At the DFT-r2SCAN level, Ba2TaRuO6 (space group #123) (-1% [100] uniaxial strain) shows a theoretical band-gap energy of 0.00 eV.

According to DFT-PBE, YSc6InN8 (space group #65) (under biaxial strain of +1.5% in the (001) plane) has a hole conductivity effective mass (directional harmonic mean) of 0.378 mₑ, a strain energy per atom of 6.808 meV atom⁻¹ and a mean in-plane stress (negative in compression) of 6.004 GPa.

At the DFT-PBE level, 2H-AuAlO2 (space group #194) shows a theoretical band-gap energy of 0.61 eV.

At the DFT-PBE level, Co3Al (space group #164) (remark: not the ground state) shows a net magnetic moment μ of 1.03 μB per atom.

At the DFT-PBEsol level, Sc5BN6 (space group P3m1) (remark: doubtful) shows a hole conductivity effective mass (directional harmonic mean) of 2.770 mₑ.

At the GFN1-xTB (tight binding) level, W3MoSe8 (space group #187) (under biaxial strain of -2% in the (0001) plane) shows a cell volume per atom of 18.4 Å³/atom.

At the DFT-PBE level, a freestanding sheet of TiReS2Se2 (remark: doubtful) shows a work function of 5.57 eV.

At the DFT-PBEsol level, MoCuCo2 (space group #123) (in the TaCuCo2 lattice) shows a net magnetic moment μ of 0.00 μB per atom.

At the DFT-PBEsol level, ZrTiO4 (space group #123) shows a theoretical direct band gap of 1.433 eV. When ZrTiO4 (alloy, Pbcn) is measured, the band gap is 3.65 eV (diffuse reflectance at room temperature).

At the DFT (LDA) level, FeSe (space group #67) shows a near-Fermi-level density of states (DOS, window half-width ≈ 0.4 eV) of 0.715 states/eV per atom and a highest spin moment of any atom of 1.142 Bohr magnetons.

At the DFT (LDA) level, GeSiO4 (space group #82) (under biaxial strain of +0.75% in the (001) plane) shows a strain energy per atom of 0.164 meV atom⁻¹ and a mean in-plane stress (negative in compression) of 0.258 GPa.

According to DFT-PBEsol, CoAgCu (space group #156) (remark: not the ground state) has a near-Fermi-level density of states (DOS, window half-width ≈ 0.2 eV) of 0.862 states/eV per atom, a ⟨v_F⟩ of 3.693 10⁵ m/s, a spin polarization near the Fermi level of -64.05 % and a highest spin moment of any atom of 1.677 Bohr magnetons.

According to DFT-PBE, B31 NiSi (under biaxial strain of -1% in the (001) plane) has a cell volume per atom of 12.1 Å³/atom. In experiments on unstrained NiSi (Pnma), the volume is 12.09 Å³/atom (diffraction).

At the DFT-PBEsol level, FeCo3PtNi3 (space group #115) shows a ρ_calc of 11.16 g cm⁻³, a mean NN distance of 2.479 Å, a unit-cell edge length a of 3.560 Å, a unit-cell parameter c of 7.087 Å and an average of the 12 shortest interatomic distances from the Fe site of 2.484 Å.

According to PBE+D3(BJ), In2TeSe (space group #8) (Cm ordering, 41% unlike pairs) has an energy per atom referenced to the Cm-ordered phase with 48% unlike pairs of 0.004 meV atom⁻¹.

According to HSE06@PBE, WMoO6 (space group #103) (under biaxial strain of +1% in the (001) plane) has a theoretical direct band gap of 2.320 eV.